Computed values

Q: What does PET-OMAD-S (machine-learned potential) give for PbSi6C4Ge3 (R3m)?
A: The formation energy is 0.15 eV/atom.

Q: What does MACE-MPA-0 (machine-learned potential) give for monoclinic B1 N2 Sc1 (Cm, monoclinic) (ε_biax = +2.4% in the (100) plane, all other strains zero)?
A: The energy relative to the unstrained structure is 17.04 meV per atom and the half-trace of the in-plane stress tensor (compression negative) is 9.969 GPa.

Q: What does DFT-PBEsol give for rhombohedral zirconium molybdenum nitride (Zr4MoN5) (R-3m, rhombohedral) (remark: doubtful: it includes the strain energy of another functional's geometry)?
A: The formation energy is -1.83 eV/atom.

Task: estimate the PET-OMAD-S (machine-learned potential) result for trigonal gallium niobium carbide (GaNbC2) (P3m1, trigonal) (remark: without LO-TO splitting).
Answer: highest optical phonon frequency at Γ 754 cm^-1

Q: What does PET-OMat-S (machine-learned potential) give for monoclinic ordered TaAs1.5P0.5 (Cm, monoclinic)?
A: The minimum optical phonon frequency ω_min at the Γ point (imaginary modes negative) is 113.6 cm^-1.

Q: What does DFT (LDA) give for hexagonal zinc selenide (ZnSe) (P6_3/mmc, hexagonal)?
A: The V/N is 18.0 Å³ per atom.
In experiments on ZnSe (F-43m), the volume is 22.76 Å³/atom (diffraction).

Task: estimate the DFT (LDA) result for RbCdBr3 (Pm-3m).
Answer: formation energy -1.49 eV/atom
Experiment gives RbCdBr3 (Pnma) a formation enthalpy of -727 kJ/mol (by solution calorimetry).

Task: estimate the PBE+D3 result for orthorhombic ordered Mg0.5Zn0.5O (Cmmm, orthorhombic) (ε_biax = +1.6% in the (001) plane, all other strains zero) (remark: without LO-TO splitting).
Answer: highest optical phonon frequency at Γ 575 cm^-1

Task: estimate the MACE-MPA-0 (machine-learned potential) result for orthorhombic ordered Ba0.5Sr0.5TaO3 (Amm2, orthorhombic).
Answer: G_Hill 53.63 GPa, VRH-averaged elastic modulus E 140.1 GPa, ν_VRH 0.307, speed of sound (longitudinal, polycrystalline) 4.850 km s⁻¹, transverse acoustic velocity v_T in polycrystalline form 2.562 km s⁻¹ and Debye temperature Θ_D from the average sound velocity 354.8 K

Q: What does BLYP give for trigonal Cd1 Mo1 O6 Si1 (P312, trigonal)?
A: The C33 is 127.7 GPa, the C44 is 32.41 GPa, the ν_VRH is 0.326, the speed of sound (longitudinal, polycrystalline) is 5.944 km s⁻¹, the transverse acoustic velocity v_T in polycrystalline form is 3.018 km s⁻¹ and the Debye temperature Θ_D from the average sound velocity is 438.6 K.

Q: What does DFT-PBE give for Ge3Si3N8 (C2) (+2.4% biaxial strain in the (010) plane, other dimensions held)?
A: The calculated band gap E_g is 2.23 eV.

Task: estimate the PBE+D2 result for rhombohedral Sb1 Sc1 Se2 Te1 (R3m, rhombohedral) (+2.25% [1-100] uniaxial strain).
Answer: hole effective mass (harmonic mean over directions) 0.467 m0

Q: What does DFT-PBE give for NiAl2 (P-3m1) (remark: doubtful: differences from other cells or methods may come from unequal k-meshes, smearings or other settings)?
A: The minimum optical phonon frequency ω_min at the Γ point (imaginary modes negative) is 166.8 cm^-1.

Task: estimate the DFT (LDA) result for monoclinic lead hafnium oxide (PbHfO3) (Cm, monoclinic).
Answer: electron band mass 1.39 m0

Task: estimate the DFT-PBEsol result for hexagonal-diamond Ge (under biaxial strain of -0.75% in the (0001) plane).
Answer: calculated band gap E_g 0.00 eV

Q: What does DFT (LDA) give for trigonal vanadium tantalum niobium nitride (VTa2NbN4) (P3m1, trigonal) (pressure: 6 GPa)?
A: The electronic density of states near the Fermi level (within about 0.2 eV) is 0.338 states/eV per atom.

Q: What does DFT-PBE give for orthorhombic hafnium zirconium niobium oxide (HfZr2NbO8) (Pmm2, orthorhombic) (remark: doubtful)?
A: The electronic density of states near the Fermi level (within about 0.4 eV) is 0.260 states/eV per atom.

Task: estimate the DFT-PBE result for orthorhombic Ba-Mn-Pt compound Ba3Mn4Pt4 (Cmcm, orthorhombic).
Answer: V/N 24.2 Å³ per atom

Q: What does MACE-MPA-0 (machine-learned potential) give for tetragonal Nb-Ni-Al compound NbNiAl2 (I-4m2, tetragonal) (shear strain of +1.5% between the [110] and [001] directions)?
A: The energy relative to the unstrained structure is 0.500 meV per atom and the shearing stress is 0.720 GPa.

Q: What does DFT-PBE give for tetragonal Pr-Fe-Ga compound PrFe4Ga8 (I4/mmm, tetragonal)?
A: The formation energy is -0.27 eV/atom.

Task: estimate the DFT-PBE result for tetragonal Sc-Hf-Ru compound ScHfRu2 (P4/mmm, tetragonal).
Answer: a-axis lattice constant 3.227 Å, lattice constant c 6.453 Å, crystal density 10.52 g/cm3 and mean nearest-neighbour (NN) spacing 2.785 Å

Task: estimate the PET-OMAD-S (machine-learned potential) result for tetragonal Li-Hg-Al compound LiHg2Al2 (P4/nmm, tetragonal).
Answer: C11 -7.80 GPa, C12 114.9 GPa, C13 45.62 GPa, C33 110.7 GPa and C44 12.95 GPa

Task: estimate the DFT-r2SCAN result for orthorhombic sodium vanadium iron fluoride (NaVFeF7) (Cmcm, orthorhombic).
Answer: largest single-site spin moment (m_max) 4.240 μB

Task: estimate the DFT-PBE result for orthorhombic Cl3 La2 N1 (Ibam, orthorhombic).
Answer: calculated min. direct gap 3.357 eV